First-principles data

- Ga2PSb (Cm), (010) surface plane, film thickness 8.2 Å: HSE theoretical minimum vertical band gap 1.946 eV
- In2ZrI6 (R-3), two-dimensional (2D) nanosheet, thickness 1 layer: HISS theoretical minimum vertical band gap 2.272 eV
- ZrSnS4 (P21/m): LDA theoretical minimum vertical band gap 0.985 eV
- InSb (P4_2/mnm), (101) surface plane, film thickness 12.0 Å: HSE theoretical minimum vertical band gap 1.284 eV [experiment: bulk InSb (zincblende, F-43m): band gap = 0.17 eV (300 K)]
- Li2AcBS4 (I-42m), (100) surface plane, film thickness 9.5 Å: GGA-PBEsol theoretical minimum vertical band gap 1.927 eV
- CsSrBr3 (R3c), (11-20) surface plane, film thickness 16.7 Å: HSE theoretical minimum vertical band gap 5.344 eV
- IrSbP (P21/c), (010) surface, 12.3 Å film: sX-LDA theoretical minimum vertical band gap 0.418 eV
- Al2CS (I-42d), (110) surface plane, film thickness 8.9 Å: r²SCAN+D3(BJ) theoretical minimum vertical band gap 1.408 eV
- corundum-type Ga2O3, (0001) surface plane, film thickness 4.5 Å: r²SCAN theoretical minimum vertical band gap 2.919 eV [experiment: bulk Ga2O3 (α (corundum), R-3c): smallest direct gap = 5.3 eV]
- RbHgSbSe3 (P21/c): HISS theoretical minimum vertical band gap 2.533 eV
- Li2SnO3 (Cmc2_1), (100) surface plane, film thickness 5.0 Å: HSE06@PBE theoretical minimum vertical band gap 4.132 eV
- Ca2HgBr6 (C2/m), two-dimensional (2D) nanosheet, 3 layers thick: LDA theoretical minimum vertical band gap 2.046 eV
- KCaClBr2 (Cmcm): HISS+SOC theoretical minimum vertical band gap 6.317 eV, direction-averaged hole mass mh (harmonic mean) 1.318 m₀
- Bi3InS6 (P21/m), (010) surface, 6.0 Å film: HSE theoretical minimum vertical band gap 2.052 eV
- InSbS (C2/m), two-dimensional (2D) nanosheet, 4 layers thick: mTASK theoretical minimum vertical band gap 2.409 eV
- MgHgBeS3 (P3m1), (11-20) surface plane, film thickness 3.9 Å: GGA-PBEsol theoretical minimum vertical band gap 2.484 eV
- GaAl2N3 (I-4m2), (100) surface plane, film thickness 9.4 Å: TM theoretical minimum vertical band gap 2.505 eV [experiment: GaAl2N3 (alloy, P63mc): band gap = 4.87 eV (film, optical transmittance and reflectance)]
- Rb5Cl4I (C2/m), (100) surface, 20.5 Å film: LDA theoretical minimum vertical band gap 3.105 eV
- PbSnS3 (Pnma): HSE theoretical minimum vertical band gap 1.513 eV [experiment: band gap = 1.05 eV (orthorhombic)]
- beta-LaS2, (100) surface plane, film thickness 8.0 Å: HSE (remark: doubtful: the cells may differ in a second way, such as a distortion that only some of them made, so their differences needn't come from the stated change) theoretical minimum vertical band gap 2.673 eV
- NaCd4P3 (R-3m), (11-20) surface plane, film thickness 8.6 Å: sX-LDA theoretical minimum vertical band gap 0.672 eV
- Cs2KIrF6 (Fm-3m): HSE theoretical minimum vertical band gap 4.693 eV
- Rb2Te5 (C2/m), (001) surface plane, film thickness 5.1 Å: r²SCAN theoretical minimum vertical band gap 0.981 eV
- AcCN2F (P2_1/m), (010) surface plane, film thickness 6.2 Å: GGA-PBEsol theoretical minimum vertical band gap 3.382 eV